Compound  Symmetry  System  Method  Volume [Å³/atom]  experimental value
L12 Co3Ti  Pm-3m, no. 221  -  EAM (force field)  12.6  volume 11.80 Å³/atom (diffraction)
Sc2MnRu3  P-3m1  -  r2SCAN meta-GGA  15.4  -
FeOsCaP2  I-4m2, no. 119  -  TM  15.0  -
1T-SnSe2  P-3m1  +1.5% biaxial strain in the (10-10) plane  rev-vdW-DF2  26.9  unstrained SnSe2 (P-3m1): volume 25.74 Å³/atom (diffraction)